First-principles data

formula, symmetry, functional, compression modulus [GPa], expt.
magnesite (MgCO3), -, "BLYP, Reuss's bound, as under hydrostatic pressure", 96, "bulk modulus 102.8 GPa (magnesite, 298 K)"
CaZn2, Imma, DFT-r2SCAN, 51, -
Hf2SnC MAX phase, P6_3/mmc, vdW-DF2, 119, bulk modulus 169 GPa (MAX phase)
rock-salt LaTe, Fm-3m, "r2SCAN+rVV10, Reuss's bound at 300 K", 58, bulk modulus 60.6 GPa
TmPO4, I4_1/amd, DFT-r2SCAN, 166, "bulk modulus 144 GPa (zircon, 300 K, high-pressure XRD)"
chalcopyrite CuGaTe2, I-42d, r2SCAN+D4, 57, bulk modulus 44 GPa (chalcopyrite)
zinc-blende GaSb, F-43m, r2SCAN+D3, 56, bulk modulus 57 GPa (zincblende)
paraelectric SbSI, Pnma, DFT-r2SCAN, 14, -
YbTe, Fm-3m, DFT-PBE, 38, bulk modulus 46 GPa (298 K)
scheelite-type BaWO4, I41/a, AM05, 57, bulk modulus 57 GPa
tetragonal WB, -, RPBE, 332, "bulk modulus 381 GPa (powder, radial X-ray diffraction in a diamond anvil cell to 36 GPa)"
NaCl-type BaO, -, RPBE, 62, bulk modulus 66.2 GPa (6-coordinated)
Ti2SnC MAX phase, P63/mmc, rev-vdW-DF2, 143, "bulk modulus 152 GPa (211 MAX phase, hexagonal, powder, 300 K, high-pressure synchrotron XRD in DAC)"
antifluorite Be2B, Fm-3m, r2SCAN+D4, 150, "bulk modulus 152 GPa (ceramic, contains BeO and BeB2 impurities, some porosity)"
otavite (CdCO3), R-3c, "r2SCAN+D4, Reuss's bound, as under hydrostatic pressure", 102, bulk modulus 97 GPa
monoclinic InNbO4, -, MS2, 176, bulk modulus 179 GPa (wolframite)